With HSE06, we obtain for Ta3Ti3WIr5 (space group Cmm2) (1 + 1 superlattice) a calculated VBM–CBM gap of 0.00 eV.
Calculations on PdAgAuSe (space group Amm2, no. 38) (1 + 1 superlattice) with PBEsol yield a calculated VBM–CBM gap of 0.00 eV.
Calculations on Sr2MnZnO2S2 (space group P3m1, no. 156) with HSE06 yield a calculated VBM–CBM gap of 2.57 eV.
Calculations on Rb2AgCuTe2 (space group P-6m2, no. 187) with LDA yield a calculated VBM–CBM gap of 0.17 eV.
With HSE06, we obtain for Sn6TeSe (space group Pmmm, no. 47) (1 + 1 superlattice) a calculated VBM–CBM gap of 0.00 eV.
Calculations on CuAl2-type Ta2Ni with HSE06 yield a calculated VBM–CBM gap of 0.00 eV. In the lab, it shows a band gap of 0 eV (C16, a metal, no gap).
With PBEsol, we obtain for WC-type tantalum nitride a calculated VBM–CBM gap of 0.00 eV. As measured, TaN (ε, hexagonal, P-62m) has a band gap of 0 eV (a metal, no gap).
Calculations on RbKH2S2O6 (space group P1, no. 1) (1 + 1 superlattice) with HSE06 yield a calculated VBM–CBM gap of 6.43 eV.
With HSE06, we obtain for PdAu (space group P-3m1) (3 + 3 superlattice) a calculated VBM–CBM gap of 0.00 eV.
Calculations on a two-dimensional crystal of cadmium bromide (two layers, parallel, Br over Br) with rev-vdW-DF2 yield a calculated VBM–CBM gap of 2.96 eV.
Calculations on WPtRhCo (space group Ama2, no. 40) (1 + 1 superlattice) with HISS yield a calculated VBM–CBM gap of 0.00 eV.
With BLYP, we obtain for HfFeIr2Co2Ga2 (space group P-4m2, no. 115) a calculated VBM–CBM gap of 0.00 eV.
With AM05, we obtain for Y3GaN (space group Pm-3m) a calculated VBM–CBM gap of 0.00 eV.
With LDA, we obtain for NiPtAu2Ag4 (space group Pm, no. 6) (1 + 1 superlattice) a calculated VBM–CBM gap of 0.00 eV.
Calculations on Cu2InAlS2TeSe (space group P1, no. 1) (2 + 2 superlattice) with PBEsol yield a calculated VBM–CBM gap of 0.47 eV.
Calculations on Sr2GaNbO6 (space group Fm-3m) with HSE06 yield a calculated VBM–CBM gap of 4.96 eV. In experiments on Sr2GaNbO6 (I4/m), the band gap is 3.8 eV (powder, diffuse reflectance).
With HSE06+D3(BJ), we obtain for tetragonal bismuth oxybromide a calculated VBM–CBM gap of 3.06 eV. Measurements on it find a band gap of 2.87 eV.
With r²SCAN, we obtain for Zr2PdPtCu2In2 (space group P-4m2) (1 + 1 superlattice) a calculated VBM–CBM gap of 0.00 eV.
With LDA, we obtain for HfZrAl (space group Amm2) (1 + 1 superlattice) a calculated VBM–CBM gap of 0.00 eV.
Calculations on MoNi3 (space group Pm-3m, no. 221) with rev-vdW-DF2 yield a calculated VBM–CBM gap of 0.00 eV.
Calculations on Pb3SeSI2 (space group P2/m, no. 10) (2 + 2 superlattice) with HSE06 yield a calculated VBM–CBM gap of 1.89 eV.
Calculations on CoPdSi2 (space group Pmn21, no. 31) (2 + 2 superlattice) with r²SCAN yield a calculated VBM–CBM gap of 0.00 eV.
Calculations on Al2TeSSe (space group Cc, no. 9) with sX-LDA yield a calculated VBM–CBM gap of 2.90 eV.
With WC, we obtain for TiGeO4 (space group Cmmm) (1 + 1 superlattice) a calculated VBM–CBM gap of 1.26 eV.
Calculations on Ti2FeIr (space group Fm-3m, no. 225) with LDA yield a calculated VBM–CBM gap of 0.00 eV.
With LDA, we obtain for KTiO3 (space group C2/m, no. 12) a calculated VBM–CBM gap of 1.76 eV.
With r²SCAN-L, we obtain for Zr6SnPb (space group P-6m2) (1 + 1 superlattice) a calculated VBM–CBM gap of 0.00 eV.
Calculations on Zr2Fe7 (space group C2/m, no. 12) with PBEsol+DMFT yield a calculated VBM–CBM gap of 0.00 eV.
With HSE06, we obtain for Cu2As2SeS (space group P21/c, no. 14) (2 + 2 superlattice) (remark: doubtful) a calculated VBM–CBM gap of 0.46 eV.
With HSE06, we obtain for AgGaSeS (space group Pmm2) (1 + 1 superlattice) a calculated VBM–CBM gap of 1.09 eV. As measured, AgGaSeS (alloy, I-42d) has a band gap of 2.33 eV (nanostructure, UV-vis absorption edge extrapolation).
With TM, we obtain for Cd2SiGeN4 (space group I-4) (1 + 1 superlattice) a calculated VBM–CBM gap of 1.34 eV.
Calculations on TiNb (space group P-6m2) (1 + 1 superlattice) with r²SCAN yield a calculated VBM–CBM gap of 0.00 eV.